DFT results

Experimentally, unstrained CsSnI3 (Pnma) has a volume of 43.59 Å³/atom (300 K, diffraction). MACE-MPA-0 (machine-learned potential) gives α-caesium tin iodide [Pm-3m, no. 221] ([111] axis strained uniaxially by -1.2%) a mean atomic volume of 49.5 Å³/atom.
PET-OMAD-S (machine-learned potential) gives IrPt2Te6 [C2/m, no. 12] a mean atomic volume of 24.3 Å³/atom.
LDA gives Fe2CoNi [Pmmm, no. 47] a magnetic moment of 1.61 Bohr magnetons per atom.
PBE predicts that PrCrSb3 [Pbcm, no. 57] has a ΔHf of -0.46 eV atom⁻¹.
PBE predicts that ordered In0.25Ga0.25Al0.5N [P3m1, no. 156] ((11-20) plane strained biaxially by +2%) has a calculated minimum direct band gap of 0.837 eV.
r2SCAN predicts that ordered Zr0.5Ti0.5Cl4 [P2, no. 3] ((001) plane strained biaxially by +0.5%) (remark: doubtful) has a direction-averaged hole mass mh (harmonic mean) of 1.914 m_0.
SevenNet-l3i5+D3(BJ) (machine-learned potential) predicts that Bi2SSeTe [R3m, no. 160] ((0001) plane strained biaxially by +1%) has a total energy per atom referenced to zero strain of 1.066 meV per atom and an average in-plane normal stress (+ tensile, − compressive) of 0.591 GPa.
PBEsol predicts that Zr4VC5 [R-3m] (+1.5% biaxial strain in the (0001) plane) has a lattice parameter a of 3.286 angstrom, a cell parameter along the c axis of 39.01 angstrom, a density of 6.499 g/cm³, a nearest-neighbor distance averaged over all atoms of 2.287 angstrom, a min. V–1NN distance of 2.196 angstrom and a d_max from V to its first coordination shell of 2.196 angstrom.